Ba4GaON3 (Pbca): calculated and measured properties

Volume: experiment: 22.03 Å³/atom (293 K, diffraction) | calculated: DFT-r2SCAN 21.27 Å³/atom